First-principles data

According to DFT (r2SCAN), Ti₄SiC₃ MAX phase has an atomic volume of 11.6 Å³/atom. According to DFT (r2SCAN), Ag1 Rb3 [P2₁/m, No. 11] has an atomic volume of 65.9 Å³/atom. At the DFT (LDA) level, Ti2Ta2C3Cl2 [P-3m1] shows an atomic volume of 12.9 Å³/atom. At the r2SCAN+U level, Cu2CdO4 [I41/amd] shows an atomic volume of 12.2 Å³/atom. According to r2SCAN+rVV10, Ge1 Se4 Zn2 [I-42m, No. 121] has an atomic volume of 24.0 Å³/atom. According to DFT (r2SCAN), B5 Be1 Nb1 Zr2 [P3m1, No. 156] has an atomic volume of 10.2 Å³/atom. At the r2SCAN+rVV10 level, nitrogen trifluoride [Pa-3, No. 205] shows an atomic volume of 13.7 Å³/atom. According to DFT (r2SCAN), Ba2 Ge1 [Pnma, No. 62] has an atomic volume of 39.0 Å³/atom. Experiment gives it a volume of 38.42 Å³/atom (diffraction). According to DFT (r2SCAN), As3 Ir1 Si3 [Cmc2₁, No. 36] has an atomic volume of 18.7 Å³/atom. According to r2SCAN+U, NaV4O9 [Pc] has an atomic volume of 12.0 Å³/atom. According to DFT (r2SCAN), O6 Rb1 Te2 [C2/m, No. 12] has an atomic volume of 14.8 Å³/atom. At the DFT (r2SCAN) level, Ir1 Os3 Ta2 Zn2 [P4/mmm, No. 123] shows an atomic volume of 14.9 Å³/atom. According to DFT (r2SCAN), Ba2 Ga1 N1 O2 [C2/c, No. 15] has an atomic volume of 17.8 Å³/atom. According to DFT (r2SCAN), gadolinium tungstate [Ia-3d, No. 230] has an atomic volume of 19.8 Å³/atom. According to DFT (r2SCAN), Co3 Ge2 Zr1 [C2/m, No. 12] has an atomic volume of 13.9 Å³/atom. According to DFT (r2SCAN), Ba2 Cs1 F1 Ge1 O4 [I4/mcm, No. 140] has an atomic volume of 18.2 Å³/atom.